Calculated properties

Measurements on SrAl2O4 (P21) find a band gap of 6.5 eV. Calculations on strontium monoaluminate in No. 173 with GW (G0W0@r²SCAN) yield a computed band gap of 7.19 eV.
With r²SCAN+rVV10, we obtain for CsInTe2 in I4/mcm a lowest optical vibration at Γ of 44 cm⁻¹ and a highest vibration at Γ, with the longitudinal shift of 186 cm⁻¹.
With rev-vdW-DF2, we obtain for TlGeF3 in Cm a formation energy of -2.06 eV per atom.
Calculations on zircon-type lutetium orthoarsenate with Boltzmann equation in r²SCAN yield a share of the lattice thermal conductivity that is tunnelling between modes at 300 K by the Boltzmann equation in r2SCAN of 3 %, a mean lattice thermal conductivity in r2SCAN at 300 K of 10.6 W/(m K), a ratio of the best direction's lattice thermal conductivity to the worst's at 300 K by the Boltzmann equation in r2SCAN of 1.28, a lattice thermal conductivity in its worst direction at 300 K by the Boltzmann equation in r2SCAN of 9.73 W/(m K) and a mean width of the phonons, as a share of their frequency, at 300 K by the Boltzmann equation in r2SCAN of 1.4 %.
Calculations on HfW2N in No. 139 with DFT (r2SCAN) yield a net magnetic moment of 0.00 μB per atom.
With DFT (r2SCAN), we obtain for La(OH)Se in P21/m a volume of 19.8 Å³ per atom.
With isotropic Eliashberg theory in PBEsol, we obtain for ScZnAl in No. 74 a superconducting temperature by isotropic Eliashberg theory of 0.2 K.
With DFT (r2SCAN), we obtain for Mg2Pd4SnSi in P4/mmm a volume of 15.6 Å³ per atom.
Calculations on Li2Cu2H in No. 166 with DFT-PBEsol yield a volume of 10.0 Å³ per atom.
Calculations on KAcS2 in No. 166 with r²SCAN+rVV10 yield a volume of 30.7 Å³ per atom.
With phonons alone in PBEsol, at 300 K, we obtain for PdAu2Hg in No. 123 a mean free path of electrons at 300 K of 34.9 nm.
With DFT (r2SCAN), we obtain for PbMgGe2O6 in No. 15 a formation energy of -1.99 eV per atom.